First-principles data

[mBEEF] orthorhombic Sc3SiTeSe (space group Imm2): cell volume per atom = 22 Å³/atom
[PET-OMat-S (machine-learned potential)] tetragonal BaCu2Sb2 (space group P4/nmm): cell volume per atom = 24 Å³/atom
[HSE06] NaAsSe3 (space group C2/m): cell volume per atom = 28 Å³/atom
[OFR2] tetragonal HfNbSn (space group I4mm): cell volume per atom = 20 Å³/atom
[r2SCAN] orthorhombic ScGaAlN3 (space group Imm2), at p = 5 GPa: cell volume per atom = 10 Å³/atom
[r2SCAN] MgFeNi2C (space group P4/mmm), -1.5% uniaxial strain along [100] (remark: doubtful): cell volume per atom = 11 Å³/atom
[r2SCAN] orthorhombic TaNi5 (space group Cmmm), biaxially strained by -0.75% in the (001) plane: cell volume per atom = 11 Å³/atom
[HSE06] K2NiF4-type Ca2SiO4, biaxially strained by +1% in the (100) plane: cell volume per atom = 11 Å³/atom [experiment: unstrained Ca2SiO4 (P21/c): volume = 12.37 Å³/atom (diffraction)]
[MACE-MPA-0 (machine-learned potential)] Cu3BS4 (space group I-42m): cell volume per atom = 16 Å³/atom
[r2SCAN+D3(BJ)-ATM] orthorhombic La2ZrScGe2 (space group Immm), at p = 8 GPa: cell volume per atom = 23 Å³/atom
[r2SCAN+rVV10] GaS (space group R-3m): cell volume per atom = 22 Å³/atom [experiment: GaS (P63/mmc): volume = 21.57 Å³/atom (diffraction)]
[r2SCAN] chalcopyrite ZnGeSb2, biaxially strained by +3% in the (001) plane: cell volume per atom = 29 Å³/atom
[HSE06] K2HfWO6 (space group Fm-3m): cell volume per atom = 13 Å³/atom
[PBEsol] monoclinic Na2TlInCl4 (space group P2/m): cell volume per atom = 26 Å³/atom
[PBEsol] hexagonal NaCdP (space group P-6m2): cell volume per atom = 24 Å³/atom
[r2SCAN+rVV10] Mg3PtSi3Ge2 (space group P-62m): cell volume per atom = 17 Å³/atom